First-principles data

Na2Cu(SO4)2(0 0 1) slab (space group C2/m, #12)
functional: r²SCAN+U
ionization energy: 7.58 eV

Sr4Mg2WTeO12 (space group R-3)
functional: a hybrid's calculation of manganese's light (HSE06 ΔSCF on r²SCAN+U's structure, scaled to measurement)
remark: relaxed in a mixed state, so perhaps too high
energy of Mn²⁺'s emission: 1.56 eV

La2Cu(SeO3)4 (space group P21/c), (102) surface
functional: r²SCAN+U+rVV10
surface energy: 0.65 J/m2

barium molybdate(VI) (space group Ia-3d, #230)
functional: r²SCAN+U+rVV10
bulk modulus: 41 GPa
experiment: BaMoO4 (scheelite, I41/a): bulk modulus = 56 GPa (high-pressure synchrotron powder X-ray diffraction)